First-principles data

## NiAs-type BaO (P63/mmc)
PBEsol0 results
theoretical widest gap in the density of states around EF: 4.474 eV
theoretical energy gap between occupied and unoccupied states: 4.474 eV
lab value: BaO (rocksalt, Fm-3m): band gap = 4.0 eV

## TiSnSe4 (#164)
r²SCANh+SOC results
theoretical widest gap in the density of states around EF: 0.467 eV
theoretical energy gap between occupied and unoccupied states: 0.467 eV

## Cs3FeBr5 (#140), tellurium substituting for bromine (TeBr) (next to 1 Fe), 1 out of 20
B3LYP results
theoretical widest gap in the density of states around EF: 2.688 eV
theoretical energy gap between occupied and unoccupied states: 2.688 eV
net spin magnetisation per cell: 17 μB
largest local magnetic moment (spin contribution): 3.693 μB

## Ba2AuP (#160), sulfur substituting for phosphorus (SP), 1 out of 7
PBEsol+D3 results
theoretical widest gap in the density of states around EF: 0.795 eV
theoretical energy gap between occupied and unoccupied states: 0.000 eV

## RhClI2, tellurium substituting for iodine (TeI) in a sheet, 1 out of 16
HSE results
theoretical widest gap in the density of states around EF: 1.648 eV
theoretical energy gap between occupied and unoccupied states: 1.648 eV
net spin magnetisation per cell: 1 μB
largest local magnetic moment (spin contribution): 0.441 μB

## ZrRhAs (#216)
HSE results
theoretical widest gap in the density of states around EF: 1.791 eV
theoretical energy gap between occupied and unoccupied states: 1.791 eV

## LuScB2O6 (#148)
r²SCAN results
theoretical widest gap in the density of states around EF: 5.030 eV
theoretical energy gap between occupied and unoccupied states: 5.030 eV

## stannic sulfide (#166), iridium substituting for tin (IrSn) (site 1 of 2), 1 out of 12
rVV10 results
theoretical widest gap in the density of states around EF: 0.690 eV
theoretical energy gap between occupied and unoccupied states: 0.000 eV
lab value: SnS2 (P-3m1): band gap = 2.2 eV (n-type)

## In4GaAl3N8 (#8), neutral indium vacancy defect (VIn) (site 4 of 4), 32-atom host supercell
rVV10 results
remark: doubtful: the moment doesn't fit the electron count, so bands are partly filled on this k-mesh
theoretical widest gap in the density of states around EF: 0.233 eV
theoretical energy gap between occupied and unoccupied states: 0.000 eV

## K3CuC4N4 (#161), neutral nitrogen vacancy defect (VN) (site 1 of 2), 24-atom host supercell
PBEsol+SOC results
theoretical widest gap in the density of states around EF: 1.095 eV
theoretical energy gap between occupied and unoccupied states: 1.095 eV

## BaMgAg2V2O8 (#147), zirconium substituting for vanadium (Zr_V), Zr doping level: 25%
B1WC results
theoretical widest gap in the density of states around EF: 2.598 eV
net spin magnetisation per cell: 1 μB
largest local magnetic moment (spin contribution): 0.340 μB

## melilite-type K2CoV2O7
HSE results
theoretical widest gap in the density of states around EF: 3.782 eV
theoretical energy gap between occupied and unoccupied states: 3.782 eV
largest local magnetic moment (spin contribution): 2.609 μB

## NaRhS2 (R-3m), neutral O interstitial, 28-atom cell
LMBJ results
theoretical widest gap in the density of states around EF: 1.993 eV
theoretical energy gap between occupied and unoccupied states: 1.993 eV

## In4Sn3O12 (#1), magnesium substituting for indium (MgIn) (site 3 of 4), 1 out of 8
HSE results
theoretical widest gap in the density of states around EF: 1.901 eV
theoretical energy gap between occupied and unoccupied states: 1.901 eV
net spin magnetisation per cell: 1 μB
largest local magnetic moment (spin contribution): 0.507 μB
lab value: In4Sn3O12 (R-3): optical gap = 3.5 eV (rough estimate from transmission spectrum, degenerate n-type sputtered film, optical transmission)

## YSc2N3 (#11), neutral yttrium vacancy defect (VY), 24-atom host supercell
r²SCAN results
theoretical widest gap in the density of states around EF: 1.009 eV
theoretical energy gap between occupied and unoccupied states: 0.000 eV

## Na2CdGeO4 (#82), neutral germanium on the sodium site (GeNa) (site 1 of 2), 40-atom host supercell
r²SCAN+D3(BJ) results
theoretical widest gap in the density of states around EF: 1.618 eV
theoretical energy gap between occupied and unoccupied states: 0.000 eV

## AgHg2InS4 (I-42m), Al substituting for Hg, 1 in 8
r²SCAN+D3(BJ) results
theoretical widest gap in the density of states around EF: 0.464 eV
theoretical energy gap between occupied and unoccupied states: 0.000 eV

## MgZn3Si2O8 (#44), neutral oxygen vacancy defect (VO) (next to 1 Si and 3 Zn), 28-atom host supercell
DD-r²SCANH results
theoretical widest gap in the density of states around EF: 3.460 eV
theoretical energy gap between occupied and unoccupied states: 3.460 eV

## ThPbI6 (P-31c), S substituting for I, 1 in 24
HSE results
theoretical widest gap in the density of states around EF: 2.853 eV
theoretical energy gap between occupied and unoccupied states: 0.000 eV

## In2Ga5Sb7 (#1), magnesium substituting for indium (MgIn), 1 out of 4
HSE results
remark: doubtful: the k-mesh, or the interpolation on it, may be too coarse
theoretical widest gap in the density of states around EF: 0.669 eV

## MgIn2GeN4 (I-42m), Cu substituting for Mg, 1 in 5
HSE results
theoretical widest gap in the density of states around EF: 1.800 eV
theoretical energy gap between occupied and unoccupied states: 1.800 eV
net spin magnetisation per cell: 1 μB
largest local magnetic moment (spin contribution): 0.653 μB

## In5AlAs2Sb4 (#6)
HSE results
theoretical widest gap in the density of states around EF: 0.373 eV
theoretical energy gap between occupied and unoccupied states: 0.373 eV

## Zr3GeO8 (#121), copper substituting for germanium (CuGe), 1 out of 4
HSE12 results
theoretical widest gap in the density of states around EF: 3.405 eV
theoretical energy gap between occupied and unoccupied states: 2.280 eV
net spin magnetisation per cell: 3 μB
largest local magnetic moment (spin contribution): 1.119 μB

## InGa5Te4S2 (#8), iodine substituting for tellurium (ITe) (site 3 of 4), I doping level: 25%
rVV10 results
theoretical widest gap in the density of states around EF: 0.346 eV
theoretical energy gap between occupied and unoccupied states: 0.000 eV

## Ba3CaFe2O9 (#164)
DD-PBE0 results
theoretical widest gap in the density of states around EF: 1.688 eV
theoretical energy gap between occupied and unoccupied states: 1.688 eV
largest local magnetic moment (spin contribution): 2.447 μB

## BaLaNiBiO6 (#8), neutral bismuth on the lanthanum site (BiLa), 40-atom host supercell
HSE results
theoretical widest gap in the density of states around EF: 0.224 eV
theoretical energy gap between occupied and unoccupied states: 0.224 eV

## wurtzite-stannite Ag2ZnGeS4, antimony substituting for zinc (SbZn), 1 out of 4
HSE results
theoretical widest gap in the density of states around EF: 1.253 eV
theoretical energy gap between occupied and unoccupied states: 0.000 eV
lab value: undoped Ag2ZnGeS4 (phase not stated): band gap = 2.5 eV (powder)

## Ag2CO3 (P21/m), Lu substituting for Ag, 1 in 12
HSE results
theoretical widest gap in the density of states around EF: 1.407 eV
theoretical energy gap between occupied and unoccupied states: 1.407 eV
lab value: undoped Ag2CO3 (monoclinic, P21/m): band gap = 2.5 eV

## rhombohedral barium metatitanate, calcium substituting for barium (CaBa), 1 out of 9
HISS+SOC results
theoretical widest gap in the density of states around EF: 4.691 eV
theoretical energy gap between occupied and unoccupied states: 4.691 eV
lab value: BaTiO3 (P4mm): band gap = 3.2 eV (undoped)

## 24R-SiC (R3m), Pd substituting for Si (site 6 of 8), 3.12% Pd
r²SCAN results
remark: doubtful
theoretical widest gap in the density of states around EF: 0.320 eV
lab value: undoped SiC (24-layer polytype, R3m): band gap = 2.73 eV (optical)

## SnPt2SSe5 (#156)
r²SCAN+rVV10 results
theoretical widest gap in the density of states around EF: 0.303 eV
theoretical energy gap between occupied and unoccupied states: 0.303 eV

## In4Se3S (#6)
evGW0@r²SCAN results
theoretical widest gap in the density of states around EF: 1.444 eV
theoretical energy gap between occupied and unoccupied states: 1.444 eV